First-principles data

## AsN2Np2 [P-3m1, trigonal]
r²SCAN results
number of electrons in occupied 4p states per As atom: 3.4
centroid of the occupied As 4p PDOS (EF = 0): -1.99 eV
number of electrons in occupied 2p states per N atom: 3.7
centroid of the occupied N 2p PDOS (EF = 0): -3.46 eV

## AuPtSn6 [C2/m, monoclinic]
r²SCAN results
DOS(EF) (with SOC): 0.49 per eV per atom

## DyINa2O6 [P21/c, monoclinic]
r²SCAN results
remark: 4f levels left out
E_above_hull: 0.0 meV/atom
volumetric mass density: 5.69 g/cm3
formation energy with SOC: -1.841 eV/atom

## MgP2Si [Pna21, orthorhombic]
r²SCAN shifted to the HSE06 gap results
refractive index n (λ → ∞): 2.76
high-frequency dielectric constant ε∞: 7.61
refractive index at 589 nm: 3.00
birefringence Δn at long wavelengths: 0.034
refractive-index anisotropy at 589 nm: 0.054
direct absorption onset at α = 1 μm⁻¹: 2.91 eV
lab value: MgP2Si (I-42d): electronic permittivity 7.622 (single crystal, along c, ellipsometry)